Calculated properties

formula, space group, case, theory, remark, result, lab value
YZrCo2, "P4/mmm, No. 123", "W at the Zr position (W_Zr), 1 in every 8 substituted", r2SCAN+rVV10, -, density of states within about 0.4 eV of the Fermi level 0.484 states/eV per atom; spin polarisation near the Fermi level 40.71 %; net spin moment of the cell 12.79 μB; largest spin moment on one atom 1.375 μB, -
Zr4GeC2S(11-20), "P-6m2, No. 187", t_film = 5.0 Å, r²SCAN, -, surface energy 2.14 J/m2, -
WVS3Se, "P3m1, No. 156", "neutral missing vanadium atom (Va_V) (next to 3 S and 3 Se), simulation box of 36 atoms", rVV10, -, largest spin moment on one atom 0.744 μB, -
BaRh2GaAs, I4mm, -, r²SCAN, -, computed band gap 0.00 eV, -
Ta5W3, "P4/mmm, No. 123", "Pb at the Ta position (Pb_Ta) (site 3 of 3), 1 in every 20 substituted", r²SCAN, -, lattice constant a 3.251 Å; lattice constant c 13.07 Å; mean distance from the doped site to its 14 nearest neighbours 3.048 Å; change in volume per atom 0.924 %, -
SrCuNiP2(100), "I-4m2, No. 119", t_film = 10.0 Å, LDA, -, computed band gap 0.00 eV, -
CsKSeF6, "P312, No. 149", -, r²SCAN, -, lattice constant a 6.324 Å, -
VAl12, "Im-3, No. 204", "Ge at the Al position (Ge_Al), 1 in every 24 substituted", PBEsol, -, density of states within about 0.4 eV of the Fermi level 0.498 states/eV per atom, -
In5Te6, "C2/m, No. 12", "neutral C at an interstitial site (C_i), simulation box of 33 atoms", HSE06, -, density of states within about 0.4 eV of the Fermi level 0.226 states/eV per atom, -
In3Ga4AlAs8, Cm, "neutral In interstitial, 32-atom cell", HSE06, -, computed widest gap near the Fermi level 0.628 eV; computed gap between filled and empty levels 0.000 eV, -
Ga4NP2As, P3m1, "(11-20) surface, 7.4 Å film", HLE17, -, electron affinity 4.93 eV, -
Sc3Zn2In, "P4/mmm, No. 123", -, PET-OMat-S (machine-learned potential), -, formation energy -0.41 eV/atom, -
Zr4TaS10, "C2/m, No. 12", "2D sheet, number of layers: 1", LDA, -, work function 5.46 eV, -
double perovskite MgLa2PtO6(010), -, t_film = 5.6 Å, r2SCAN+D3(BJ)-ATM, -, electron affinity 4.70 eV, -
arsenopyrite-type FeAsSe, -, -, r²SCAN, -, density 7.348 g/cm³; mean distance to the nearest neighbour 2.328 Å; lattice constant a 5.920 Å; lattice constant b 5.854 Å; lattice constant c 5.968 Å; β of the conventional cell 113.6 °, "density = 7.24 g/cm³ (arsenopyrite type, 298 K, X-ray density), a = 5.959, b = 5.875, c = 5.998 Å (synchrotron powder X-ray diffraction, on the paper's own axes)"
CaO2(100), "Pna2_1, No. 33", t_film = 7.0 Å, PBEsol+D3(BJ), -, electron affinity 1.20 eV, -
Ca2PN3(001), "Cmce, No. 64", t_film = 16.8 Å, r²SCAN, -, ionization energy 4.25 eV, -
ScCuSe2, "P3m1, No. 156", -, r²SCAN, -, elastic constant C44 25.49 GPa; Poisson's ratio (Hill average) 0.315; longitudinal speed of sound in a polycrystal 4.743 km/s; transverse speed of sound in a polycrystal 2.463 km/s; elastic Debye temperature 297.9 K, -
SrAgBi, F-43m, "(110) surface, 10.0 Å film", HSE06, -, computed smallest direct gap 0.612 eV, -
Fe3NiGa12, "Amm2, No. 38", -, LDA, -, net magnetic moment 0.00 μB/atom, -
Sr2PdIn2Sn4, "I4/mmm, No. 139", "neutral interstitial Pd (Pd_i), 36-site supercell, all Δμ = 0 relative to the elemental phases", BEEF-vdW, doubtful: it includes the strain energy of another functional's geometry, formation energy 0.21 eV, -
Sc5MoN6, C2/m, "(010) surface, 9.3 Å film", HSE06, -, computed band gap 0.00 eV, -
HfTa4Si3(101), "I4/mcm, No. 140", t_film = 6.8 Å, HSE06, -, density of states within about 0.2 eV of the Fermi level 0.364 states/eV per atom, -
ScCuSSe, C2/m, -, PET-OMat-S+D3(BJ) (machine-learned potential), -, formation energy -1.25 eV/atom, -